[HISS] MnCr₂S₄ (P1̄): calculated widest gap in the density of states around EF = 2.123 eV, calculated energy separation between the highest filled and lowest empty states = 2.123 eV, largest local spin magnetic moment μ_spin = 4.384 μ_B [measured: MnCr2S4 (Fd-3m): ordered moment 4.7 μB (powder, for Mn, 4.2 K, neutron diffraction)]
[HSE06] GeS₂ (Fdd2), Ge-site Mn (site 1 of 2), 1 in 12 (remark: doubtful: it includes the strain energy of another functional's geometry): energy of substitution = 1.37 eV